In the lab, MoSi2 (I4/mmm) shows a volume of 13.42 Å³/atom (diffraction). With GGA-PBE, we obtain for tetragonal MoSi₂ an average volume per atom of 14 Å3/atom.
Calculations on TaNbC (P3m1) with GGA-PBE yield an average volume per atom of 14 Å3/atom.
As measured, WO3 (P21/c) has a volume of 13.24 Å³/atom (diffraction). Calculations on ReO3-type WO₃ with LAK yield an average volume per atom of 14 Å3/atom.
With LDA, we obtain for ordered Hf₀.₅Ti₀.₅C (P-6m2) an average volume per atom of 11 Å3/atom.
With GGA-PBEsol, we obtain for LaYH₂O₄ (Pm) ((1,1) superlattice) an average volume per atom of 12 Å3/atom.
Calculations on TaWN₂ (P3m1) with LDA yield an average volume per atom of 12 Å3/atom.
With MACE-MPA-0 (machine-learned potential), we obtain for zinc-blende AlP an average volume per atom of 21 Å3/atom.
With Stillinger-Weber (force field), we obtain for CdHgSeTe (Pmm2) an average volume per atom of 31 Å3/atom.
Calculations on ordered AlP₀.₅As₀.₅ (P-4m2) with GGA-PBEsol yield an average volume per atom of 22 Å3/atom.
With GGA-PBEsol, we obtain for Ta₂MoWCN (P2/m) ((2,2) superlattice) an average volume per atom of 13 Å3/atom.
Calculations on NaAgSe (P4/nmm) with GGA-PBE yield an average volume per atom of 22 Å3/atom.
With PET-OMAD-S (machine-learned potential), we obtain for HfMoC₂ (P-3m1) an average volume per atom of 12 Å3/atom.
When TiO2 (I41/amd) is measured, the volume is 11.35 Å³/atom (298 K, diffraction). With SevenNet-l3i5 (machine-learned potential), we obtain for anatase TiO₂ (I4₁/amd) an average volume per atom of 12 Å3/atom.
Experiment gives KNbO3 (Amm2) a volume of 12.94 Å³/atom (diffraction). Calculations on KNbO3 (Amm2) with GGA-PBE yield an average volume per atom of 13 Å3/atom.
Calculations on CsLuSe2 (R-3m) with SevenNet-l3i5 (machine-learned potential) yield an average volume per atom of 32 Å3/atom.
With LDA, we obtain for WMoSe₂S₂ (P-6m2) ((2,2) superlattice) an average volume per atom of 18 Å3/atom.